CuInSSe (space group Pmm2, No. 25) / PBEsol (remark: doubtful: the gap is so narrow that the bands may be crossed or inverted) / computed band gap 0.0 eV [measured: CuInSSe (I-42d): band gap 1.25 eV (powder, diffuse reflectance)]